Calculated properties

Formula & Symmetry & Case & Theory & Result & measured \\
\hline
ordered YZn0.5Mg0.5 & P4/mmm, tetragonal & - & PET-OMAD-S (machine-learned potential) & elastic constant C44 44.40 GPa; highest zone-centre vibration of the computed cell 219.9 cm⁻¹; Poisson's ratio (Hill average) 0.272; longitudinal speed of sound in a polycrystal 4.277 km/s; transverse speed of sound in a polycrystal 2.394 km/s; elastic Debye temperature 274.6 K & - \\
rutile GeO2 & P42/mnm & - & rigid-ion Morse (force field) & elastic constant C44 168.9 GPa; Poisson's ratio (Hill average) 0.256; longitudinal speed of sound in a polycrystal 9.014 km/s; transverse speed of sound in a polycrystal 5.164 km/s; elastic Debye temperature 809.2 K & C44 = 161.5 GPa (rutile structure, 298 K), Poisson's ratio = 0.256 (rutile, 293 K, Hill average of single-crystal elastic constants, ultrasonic pulse), longitudinal speed of sound = 8.56 km/s (rutile, 298 K), transverse speed of sound = 4.9 km/s (rutile, 298 K), Debye temperature = 870 K (tetragonal) \\
Y3PSb2 & I4/mmm & - & PET-OMAD-S (machine-learned potential) & elastic constant C44 27.25 GPa; Poisson's ratio (Hill average) 0.251; longitudinal speed of sound in a polycrystal 4.670 km/s; transverse speed of sound in a polycrystal 2.692 km/s; elastic Debye temperature 299.0 K & - \\
Co2TiSi2 & I4/mmm, tetragonal & - & PET-OMat-S (machine-learned potential) & elastic constant C44 70.12 GPa; highest zone-centre vibration of the computed cell 527.7 cm⁻¹; Poisson's ratio (Hill average) 0.312; longitudinal speed of sound in a polycrystal 6.907 km/s; transverse speed of sound in a polycrystal 3.607 km/s; elastic Debye temperature 513.0 K & - \\
Bi2O3 (bismuth(III) oxide) & P-3m1, trigonal & - & SevenNet-0 (machine-learned potential) & elastic constant C44 38.76 GPa; Poisson's ratio (Hill average) 0.403; longitudinal speed of sound in a polycrystal 3.789 km/s; transverse speed of sound in a polycrystal 1.530 km/s; elastic Debye temperature 206.1 K & Bi2O3 (α, P21/c): Debye temperature = 316 K \\
PtAuAg2 & R-3m, rhombohedral & periodic 1/1 multilayer & MACE-MPA-0 (machine-learned potential) & elastic constant C44 24.74 GPa; Poisson's ratio (Hill average) 0.372; longitudinal speed of sound in a polycrystal 3.497 km/s; transverse speed of sound in a polycrystal 1.581 km/s; elastic Debye temperature 206.0 K & - \\
Sc2HfZrN4 & P4/mmm, tetragonal & periodic 1/1 multilayer & PET-OMAD-S (machine-learned potential) & elastic constant C44 151.8 GPa; Poisson's ratio (Hill average) 0.197; longitudinal speed of sound in a polycrystal 7.720 km/s; transverse speed of sound in a polycrystal 4.743 km/s; elastic Debye temperature 694.3 K & - \\
MoWIrCo & P4/mmm & 1 + 1 superlattice & PET-OMat-S (machine-learned potential) & elastic constant C44 179.2 GPa; Poisson's ratio (Hill average) 0.298; longitudinal speed of sound in a polycrystal 5.420 km/s; transverse speed of sound in a polycrystal 2.908 km/s; elastic Debye temperature 400.0 K & - \\
Ti2Ni3 & I4/mmm, tetragonal & - & MACE-MPA-0 (machine-learned potential) & elastic constant C44 59.57 GPa; highest zone-centre vibration of the computed cell 227.6 cm⁻¹; Poisson's ratio (Hill average) 0.393 & - \\
HfRh2AsP & P-3m1, trigonal & periodic 2/2 multilayer & PET-OMat-S (machine-learned potential) & elastic constant C44 70.87 GPa; Poisson's ratio (Hill average) 0.351; longitudinal speed of sound in a polycrystal 4.846 km/s; transverse speed of sound in a polycrystal 2.321 km/s; elastic Debye temperature 304.3 K & - \\
B8 barium monoxide & - & - & PET-OMAD-S (machine-learned potential) & elastic constant C44 24.41 GPa; Poisson's ratio (Hill average) 0.326; longitudinal speed of sound in a polycrystal 4.149 km/s; transverse speed of sound in a polycrystal 2.110 km/s; elastic Debye temperature 258.7 K & BaO (Fm-3m): Debye temperature = 320 K; BaO (rock salt, Fm-3m): Poisson's ratio = 0.297 (298 K, adiabatic, Hill average of single-crystal constants, ultrasonic pulse), longitudinal speed of sound = 4.528 km/s (296 K, adiabatic, Hill average of single-crystal constants, ultrasonic pulse), transverse speed of sound = 2.476 km/s (296 K, adiabatic, Hill average of single-crystal constants, ultrasonic pulse) \\
wurtzite CdTe & P63mc & - & PET-OMat-S+D3(BJ) (machine-learned potential) & elastic constant C44 10.40 GPa; Poisson's ratio (Hill average) 0.363; longitudinal speed of sound in a polycrystal 3.146 km/s; transverse speed of sound in a polycrystal 1.459 km/s; elastic Debye temperature 150.0 K & CdTe (F-43m): longitudinal speed of sound = 3.08 km/s, Debye temperature = 158 K (from elastic constants, from measured elastic constants); CdTe (zincblende, F-43m): Poisson's ratio = 0.41, transverse speed of sound = 1.7 km/s (300 K) \\